Ni4Si3Ge (Pm), biaxial ε∥ = -0.75%, (001) plane
functional: PBE
a: 5.171 Å
b lattice parameter: 3.383 Å
length of lattice vector c: 5.726 Å
ρ_calc: 6.492 g/cm3
mean nearest-neighbour (NN) spacing: 2.298 Å
smallest first-neighbour distance of silicon: 2.276 Å

post-perovskite MgGeO3
functional: r2SCAN
calculated direct band gap: 3.507 eV
experiment: MgGeO3 (Pbca): optical gap = 5.68 eV (polycrystal, 295 K, diffuse reflectance)